First-principles data

| compound | symmetry | functional | remark | heat of formation [eV per atom] | measured |
|---|---|---|---|---|---|
| tetragonal Mg3RhCd2 | P4/mmm | HSE06 | doubtful: it includes the strain energy of another functional's geometry | -0.33 | - |
| Ta2Ti3CN4 | P3m1 | PBEsol | - | -1.21 | - |
| rhombohedral HgHfBr6 | R-3 | SevenNet-0+D3(BJ) (machine-learned potential) | - | -1.27 | - |
| monoclinic Ga2BAlN3As | Pm | r2SCAN-L | - | -0.61 | - |
| monoclinic Li2AlIrO4 | P2/m | r2SCAN | - | -2.06 | - |
| Ni2Ge | Pmmn | r2SCAN | - | -0.22 | Ni2Ge (Pnma): formation enthalpy -111 kJ/mol |
| tetragonal TaGeAs | I4mm | HSE06 | - | -0.31 | - |
| monoclinic Na2BiInTe4 | P2/m | r2SCAN+rVV10+SOC | - | -0.63 | - |
| α-BaZrP2O8 | C2/m | LDA | - | -3.19 | - |
| tetragonal ZrInZn2 | I-4m2 | MS1 | - | -0.13 | - |
| orthorhombic ordered GaP0.25As0.75 | Pmm2 | PBEsol | - | -0.34 | - |
| trigonal V2Nb2CN | P3m1 | PET-MAD-S 1.6 (machine-learned potential) | - | -0.73 | - |
| hexagonal Ir6Ge2Si | P-6 | r2SCAN | - | -0.08 | - |
| monoclinic ordered ZrSi0.75Ge0.25 | Pm | PBEsol | - | -0.99 | - |
| trigonal Co2Zn2Si | P-3m1 | LDA | - | -0.21 | - |
| monoclinic ordered Cd0.5Hg0.25Zn0.25Te | Pm | PBEsol | - | -0.31 | - |
| rhombohedral Ba2CuAg | R3m | PBEsol | - | -0.12 | - |
| tetragonal Mo2SiP | P4mm | PBEsol | - | -0.53 | - |
| Zr2NiSi | P21/m | PBEsol | - | -0.75 | - |
| ZnSiO3 | Pm-3m | LDA | - | -2.12 | ZnSiO3 (phase not stated): formation enthalpy -1260 kJ/mol (298 K) |
| InAlAsSb | Pmmn | PET-OMAD-S (machine-learned potential) | doubtful: it relaxed to a cell whose proportions differ from the given one's by over 8% | 0.01 | - |
| orthorhombic NiBiTe | Pmn21 | SevenNet-0 (machine-learned potential) | - | -0.17 | - |
| trigonal ordered Rb0.5Na0.5ZnSb | P-3m1 | r2SCAN | - | -0.46 | - |
| tetragonal CsSr2Nb3O10 | P4/mmm | SevenNet-l3i5 (machine-learned potential) | - | -2.73 | - |
| tetragonal NaBaAgHfSe4 | I-4 | TM | doubtful: it includes the strain energy of another functional's geometry | -1.19 | - |
| tetragonal Al2PBi | I-42d | PET-MAD-S 1.6 (machine-learned potential) | - | -0.30 | - |
| hexagonal VIrGa | P-62m | BEEF-vdW | - | -0.44 | - |
| rhombohedral TiAsPS6 | R3 | r2SCAN+D3(BJ)-ATM | - | -0.63 | - |
| orthorhombic Rb2Mg3SiAs4 | C222 | PET-OMat-S (machine-learned potential) | - | -0.54 | - |
| La2Pd2PSbO2 | P4mm | PBEsol | - | -1.93 | - |
| orthorhombic HfZr2Rh6Ga3 | Immm | AM05 | doubtful: it includes the strain energy of another functional's geometry | -0.90 | - |
| rhombohedral lanthanum ferrite | - | vdW-DF-cx | doubtful | -2.76 | LaFeO3 (Pnma): formation enthalpy -1351 kJ/mol (compiled experimental thermochemistry) |